DFT results

Zr2GeSiO8 (I-4) (biaxial ε_∥ = +2%, (100) plane) was studied in rigid-ion Morse (force field), where its average volume per atom equals 10.5 Å3/atom.
Within GGA-PBE, Nb3Zr2N5 (R-3m) is found to have an average volume per atom of 11.3 Å3/atom.
AsGaAl2N4 (P-42m) was studied in DFT-LDA, where its average volume per atom equals 11.6 Å3/atom.
SiSn (P63mc) was studied in optB88-vdW, where its average volume per atom equals 27.8 Å3/atom.
Within rev-vdW-DF2, TaNBr (R3m) (under 1 GPa) is found to have an average volume per atom of 15.9 Å3/atom.
zinc-blende GaSb (F-43m) (biaxial ε_∥ = -2%, (001) plane) was studied in DFT-LDA, where its average volume per atom equals 27.5 Å3/atom.
C (Fd-3m) (under 4 GPa) was studied in LCBOP (force field), where its average volume per atom equals 5.6 Å3/atom. Measurements on C (Fd-3m) at ambient pressure find a volume of 5.67 Å³/atom (293 K, diffraction).
Within DFT-LDA, Sn2Ni3Sb2 (Cm) (biaxial ε_∥ = -1%, (001) plane) is found to have an average volume per atom of 17.2 Å3/atom.
Hg2CdTe3 (P3m1) was studied in MACE-MPA-0 (machine-learned potential), where its average volume per atom equals 37.0 Å3/atom.
Be2CsBO3F2 (R32) was studied in r²SCAN, where its average volume per atom equals 13.6 Å3/atom. In experiments on it, the volume is 13.58 Å³/atom (293 K, diffraction).
B2 RuSc was studied in r²SCAN, where its average volume per atom equals 16.4 Å3/atom. Experiment gives it a volume of 16.43 Å³/atom (diffraction).
CdZnMg4O6 (Pm) (biaxial ε_∥ = +0.5%, (001) plane) was studied in r²SCAN, where its average volume per atom equals 10.1 Å3/atom.